First-principles data

formula & space group & system & theory & volume in RPBE [Å³ per atom] & formation energy in RPBE [eV per atom] & lab value \\
\hline
Zr6Si2O15 & Cm & compare: elements & RPBE & 11.65 & -2.916 & - \\
TiSn2O4 & P4_2/mbc, No. 135 & compare: mixture & RPBE & 16.55 & -1.886 & - \\
KAg2 & P6_3/mmc, No. 194 & compare: elements & RPBE & 27.21 & -0.020 & - \\
Fe3Al2Si3 & P-1, No. 2 & compare: elements & RPBE & 12.51 & -0.425 & volume 12.54 Å³/atom (293 K, diffraction) \\